First-principles data

Mn$_2$FeO$_6$, 2D sheet | vdW-DF-cx (remark: not the ground state) | calculated band gap E$_g$ 0.00 eV
V$_2$Ta$_3$C$_5$ [C2/m, no. 12] | r2SCAN | calculated band gap E$_g$ 0.00 eV
CP$_2$ [Pa-3, no. 205] | PBE+D3(BJ) | calculated band gap E$_g$ 0.00 eV
ZrSnN$_2$Cl$_2$, 2D sheet, strained -1% along both in-plane axes | PBEsol | calculated band gap E$_g$ 1.35 eV
cubic boron arsenide [F-43m, no. 216], under biaxial strain of +1% in the (001) plane, other dimensions fixed | GW (G0W0 from PBE) | calculated band gap E$_g$ 1.67 eV; vs measured: unstrained BAs (cubic, F-43m): band gap 1.81 eV
In3PAs2 [C2221] | PBE0 | calculated band gap E$_g$ 1.34 eV; vs measured: In3PAs2 (alloy, F-43m): band gap 0.7 eV (0 K, transmission edge and photoluminescence)
Sc$_2$OSeTe [R3m, no. 160] | PBEsol | calculated band gap E$_g$ 0.00 eV
Sr$_3$HfZr$_2$O$_9$ [P4/mmm, no. 123], +2% axial strain in the [001] direction | rev-vdW-DF2 | calculated band gap E$_g$ 3.33 eV